Compound	Symmetry	System	Functional	Remark	Result	experiment
Na<sub>2</sub>Be<sub>2</sub>O<sub>3</sub>	No. 14	-	r2SCAN+D3(BJ)	-	formation enthalpy -2.36 eV atom⁻¹	-
α-Si3N4	P31c	neutral O interstitial, 28-atom cell	DFT (PBE)	-	maximum host-atom displacement Δr<sub>max</sub> 0.263 angstrom	-
Sc3GaN4	Pm-3m	-	PET-OMAD-S (machine-learned potential)	-	formation enthalpy -1.56 eV atom⁻¹	-
Mg<sub>2</sub>Ag (001)	No. 139	5.0 Å thin film	SevenNet-0 (machine-learned potential)	-	specific surface energy 0.50 J/m^2	-
TiSiC<sub>2</sub>	No. 186	As<sub>C</sub> defect (next to 1 Si and 3 Ti), 1 in every 16 substituted	MACE-MPA-0 (machine-learned potential)	-	energy of substitution 1.53 eV	-
ScGa2AlN4	P-42m	neutral Ga interstitial, 32-atom cell, from the pure elements	DFT-LDA	doubtful: it includes the strain energy of another functional's geometry	formation enthalpy 4.58 eV	-
MoGeSi (100)	No. 62	9.3 Å thin film	DFT (PBEsol)	-	D(E) averaged from about 0.2 eV below to about 0.2 eV above E<sub>F</sub> 0.530 states/eV per atom	-
TaCu	No. 166	H<sub>i</sub><sup>×</sup> defect, 32-atom host supercell, Cu-rich regime	DFT (PBE)	-	formation enthalpy -0.16 eV	-
ordered In<sub>0.25</sub>Ga<sub>0.5</sub>Al<sub>0.25</sub>As	No. 160	-	DFT (PBE)	-	lattice parameter along the a axis 4.140 angstrom; c-axis length 40.65 angstrom; crystal density 4.797 g cm⁻³; average nearest-neighbor distance ⟨d<sub>NN</sub>⟩ 2.506 angstrom; shortest interatomic distance 2.478 angstrom	-
Al<sub>3</sub>N<sub>2</sub>As	No. 156	-	DFT (PBEsol)	-	D(E) averaged from about 0.2 eV below to about 0.2 eV above E<sub>F</sub> 0.192 states/eV per atom	-
B27 TiSi	-	-	DFT (PBE)	-	lattice parameter along the a axis 6.535 angstrom; unit-cell edge length b 3.646 angstrom; c-axis length 5.006 angstrom	a = 6.55, b = 3.64, c = 4.99 Å (published cell of synthetic TiSi, on the paper's own axes)
GaP (110)	-	7.7 Å thin film	PET-OMat-S (machine-learned potential)	-	specific surface energy 0.74 J/m^2	surface energy 1.9 J/m² (zinc-blende, (110) face)
vulcanite CuTe	No. 59	two-dimensional (2D) nanosheet, 1L	rev-vdW-DF2	-	D(E) averaged from about 0.2 eV below to about 0.2 eV above E<sub>F</sub> 0.339 states/eV per atom	-
Zr2Al	I4/mcm	(101) surface, 4.2 Å film	r2SCAN meta-GGA	-	specific surface energy 1.78 J/m^2	-
ordered CdTe<sub>0.5</sub>Se<sub>0.5</sub>	No. 115	-	bond-order (force field)	-	average volume per atom 30.6 Å³/atom	-
rock salt CdO (001)	-	7.1 Å thin film	r2SCAN meta-GGA	-	calculated VBM–CBM gap 0.27 eV	bulk CdO (rock-salt, Fm-3m): band gap 0.8 eV (298 K, indirect)